## orthorhombic potassium hexafluoroprotactinate(V) (KPaF₆) (Cmme)
DFT-r2SCAN results
mean atomic volume: 17 A^3/atom

## triclinic BaFe₂(AsO₄)₂ (P1), transition: Néel
r2SCAN+U fit to orders, mean field results
T_N^MF (total-energy mapping): 104 K

## hexagonal titanium aluminum carbide 312 (Ti₃AlC₂) (P6₃/mmc)
DFT-r2SCAN results
magnetic moment: 0.0 μB per atom

## monoclinic lanthanum tungsten nitride (LaWN₃) (C2/m)
DFT-HSE06 results
theoretical E_gap: 2.8 eV
lab value: LaWN3 (R3c): band gap = 1.2 eV (powder)

## RaPoF6 (R-3m)
DFT-r2SCAN results
formation enthalpy: -3.0 eV atom⁻¹

## rhombohedral Ra₃CoO₄ (R3̄c)
DFT-r2SCAN results
theoretical E_gap: 1.6 eV

## tetragonal ThIr₂Si₂ (P4/nmm)
DFT-r2SCAN results
magnetic moment: 0.0 μB per atom

## BaHPO4·H2O (P21)
an optimally tuned hybrid (PBE-based) results
tuned percentage of short-range HF exchange: 35.3 %
spread Ω of the Wannier function used in the optimal tuning: 1.15 Å²

## tetragonal Cs₂GdAlTe₄ (I4̄2m)
r2SCAN+rVV10 results
formation enthalpy: -1.2 eV atom⁻¹

## KNiCl3 (Pm-3m)
r2SCAN+U+rVV10 fit to orders results
magnon bandwidth W from a fit to the energies of magnetic configurations: 140 meV
Curie–Weiss temperature ΘCW from exchange parameters fitted to magnetic orderings: -649 K
spin-wave speed c from a spin model fitted to the energies of magnetic orderings: 58.7 km/s

## trigonal rubidium aluminum tungstate (RbAlW₂O₈) (P3̄m1)
DFT-r2SCAN results
mean atomic volume: 17 A^3/atom

## tetragonal SrTiN₂ (P4/nmm)
DFT-HSE06 results
theoretical smallest direct gap: 1.99 eV
density: 4.72 g/cc
energy above the convex hull of competing phases: -147 meV atom⁻¹
lab value: band gap = 1.63 eV (polycrystal, optical absorption edge)

## SrLaV2O6 (P1)
r2SCAN+U results
density: 6.01 g/cc

## RbMoBr6 (R-3m)
r2SCAN+rVV10 results
site magnetic moment (max.): 0.81 μ_B
Js: 0.05 T
energy of the lowest non-ferromagnetic order relative to the ferromagnetic state: 2 meV per magnetic atom

## CsCl-type calcium oxide
r2SCAN0 results
theoretical E_gap: 5.6 eV
lab value: CaO (Fm-3m): band gap = 6.9 eV (direct, from optical data)

## orthorhombic rhodium vanadate (RhVO₄) (Cmmm)
DFT-r2SCAN results
density: 6.01 g/cc
energy above the convex hull of competing phases: 55 meV atom⁻¹
cohesive energy of the solid: 5.38 eV atom⁻¹
DOS at the Fermi level: 0.39 per eV per atom